Computed values

Compound	Space group	Case	Theory	Remark	Result	measured
ordered PbS0.5Se0.5	#12	under biaxial strain of -1% in the (001) plane	HSE12s	-	calculated lowest direct bandgap 0.668 eV; E_strained − E_unstrained 1.902 meV atom⁻¹; average in-plane stress (σ_xx + σ_yy)/2 (tensile > 0) -1.108 GPa	unstrained PbS0.5Se0.5 (alloy, Fm-3m): band gap 0.33 eV (300 K)
CuNbPdRu	#47	-	PBEsol+DMFT	-	largest screened d-shell local moment in the paramagnetic phase 0.096 Bohr magnetons; largest instantaneous d-shell moment m_inst 1.723 Bohr magnetons; mass enhancement factor 1.099	-
B2Nb3	#127	-	SOGGA	-	formation energy -0.7 eV atom⁻¹	-
CaRh3GaGe	P-6m2	-	PET-MAD-S 1.6 (machine-learned potential)	-	frequency of the lowest Γ-point optical mode (negative values denote imaginary frequencies) 78.41 cm-1	-
α-CoNaO2	-	under biaxial strain of +1% in the (0001) plane	PBEsol	without LO-TO splitting	top zone-centre optical mode 568 cm-1	unstrained CoNaO2 (R-3m): highest zone-centre phonon 586 cm⁻¹ (powder, Raman scattering)
CuKLi4O2Se	#123	-	PBEsol	-	hole effective mass (harmonic mean over directions) 0.595 m_0; arithmetic mean of the Voigt and Reuss shear moduli 19.87 GPa; VRH-averaged elastic modulus E 52.01 GPa; elastic stiffness constant C11 61.18 GPa; elastic stiffness constant C12 47.71 GPa	-
Ba3Lu2O7	#139	under biaxial strain of +1% in the (110) plane	HSE06	-	volume 17 Å^3/atom	-
N6NbTa3V2	#174	-	PBEsol	-	elastic stiffness constant C33 669.6 GPa; elastic stiffness constant C44 178.1 GPa; ν_VRH 0.254; longitudinal wave velocity of the polycrystalline aggregate 7.067 km/s; transverse elastic wave velocity in the polycrystal 4.061 km/s; θ_D^el 613.4 K	-
Mg4InGaSb2N8	Pm	-	r2SCAN	-	hole effective mass (harmonic mean over directions) 0.523 m_0; maximum phonon frequency at Γ (simulation cell) 725.8 cm-1; alloy formation enthalpy from the Pmn21 parent compounds Mg2InSbN4 and Mg2GaSbN4 8.495 meV atom⁻¹	-
S3SiTl	#162	under biaxial strain of +1.5% in the (0001) plane	vdW-DF3-opt1	-	E_strained − E_unstrained 3.449 meV atom⁻¹; average in-plane stress (σ_xx + σ_yy)/2 (tensile > 0) 1.694 GPa	-
AuCuHgSnS4	I-4	-	PBE0	-	calculated lowest direct bandgap 1.073 eV	-
NO2	#204	at a pressure of 4 GPa	PET-MAD-S 1.6+D3(BJ) (machine-learned potential)	-	frequency of the lowest Γ-point optical mode (negative values denote imaginary frequencies) 87.90 cm-1	-
CdMg3S2Te2	#6	-	PBEsol	-	K_0 45 GPa	-
CsCuNa4O2Se	#123	-	PBEsol	-	frequency of the lowest Γ-point optical mode (negative values denote imaginary frequencies) 40.89 cm-1	-
Cd3MnSe4	#160	-	PBEsol	not the ground state	elastic stiffness constant C44 12.76 GPa; max. atomic spin moment m_s 4.315 Bohr magnetons; ν_VRH 0.374; longitudinal wave velocity of the polycrystalline aggregate 3.648 km/s; transverse elastic wave velocity in the polycrystal 1.635 km/s; θ_D^el 182.8 K	-
AlPt4Ti	#65	+3% biaxial strain in (001), no Poisson relaxation	PET-MAD-S 1.6 (machine-learned potential)	without LO-TO splitting	top zone-centre optical mode 341 cm-1	-